Computed values

When Sr₂SnS₃Se (No. 40) is calculated with HSE06, the average volume per atom is 28.5 Å^3/atom.
We ran r2SCAN on chalcopyrite CdGeAs2 (I-42d) and found that its average volume per atom is 25.3 Å^3/atom.
When ZrAuMg₄ (No. 191) is calculated with r2SCAN+SOC, the average volume per atom is 19.8 Å^3/atom.
When Ti₂PdSi₂ (No. 71) is calculated with HSE06, the average volume per atom is 14.8 Å^3/atom.
We ran PBEsol on Pd₆HfSn (No. 225) and found that its average volume per atom is 15.5 Å^3/atom.
When Ba₂BO₃Br (No. 150) is calculated with optB88-vdW, the average volume per atom is 23.8 Å^3/atom.
We ran MACE-MPA-0 (machine-learned potential) on Sr₂OIBr (No. 46) and found that its average volume per atom is 31.1 Å^3/atom.
We ran rev-vdW-DF2 on Sr₄PbSe₅ (No. 87) and found that its average volume per atom is 30.9 Å^3/atom.
When TlCu₃Se₂ (No. 12) is calculated with LDA, the average volume per atom is 18.2 Å^3/atom.
When RbTlIn2Se2 (P-1) is calculated with PBEsol, the average volume per atom is 30.2 Å^3/atom.
When B₇PSb₆ (No. 119) is calculated with PBEsol, the average volume per atom is 16.8 Å^3/atom.
When Ca (Fm-3m) is measured, the volume is 43.63 Å³/atom (299 K, diffraction). We ran PET-OMAD-S (machine-learned potential) on hcp Ca (P63/mmc) and found that its average volume per atom is 40.6 Å^3/atom.
When TaRe (No. 221) is calculated with PBEsol, the average volume per atom is 16.0 Å^3/atom.
Experimentally, ZnTe (F-43m) has a volume of 28.08 Å³/atom (diffraction). When zinc telluride (ZnTe) is calculated with PBEsol, the average volume per atom is 27.9 Å^3/atom.
When MgBi₂HfO₆ (No. 146) is calculated with r2SCAN, the average volume per atom is 13.6 Å^3/atom.
When MoPdSe4 (P21/c) is calculated with HISS, the average volume per atom is 19.8 Å^3/atom.
As measured, Au (Fm-3m) has a volume of 16.96 Å³/atom (diffraction). When 4H-gold is calculated with r2SCAN+rVV10, the average volume per atom is 17.3 Å^3/atom.
When BaSiCl5F (I4mm) is calculated with AM05, the average volume per atom is 32.3 Å^3/atom.
When unstrained TiCu2Al (Fm-3m) is measured, the volume is 13.66 Å³/atom (diffraction). We ran HSE06 on L21 TiCu₂Al (+1.6% biaxial strain in the (001) plane) and found that its average volume per atom is 13.6 Å^3/atom.
We ran LDA on Cd₃SSeTe (No. 156) and found that its average volume per atom is 27.6 Å^3/atom.
We ran vdW-DF-cx on BeHg₂Zn₂Se₅ (No. 119) and found that its average volume per atom is 23.9 Å^3/atom.
When Mg4Cl3FAt4 (I-42m) is calculated with r2SCAN+D3(BJ), the average volume per atom is 27.4 Å^3/atom.
We ran SevenNet-l3i5 (machine-learned potential) on CaTl₂I₄ (No. 12) and found that its average volume per atom is 43.3 Å^3/atom.
We ran HSE06+D3(BJ) on tetraarsenic triselenide (As₄Se₃) (No. 166) (at 1.5 GPa) and found that its average volume per atom is 20.5 Å^3/atom.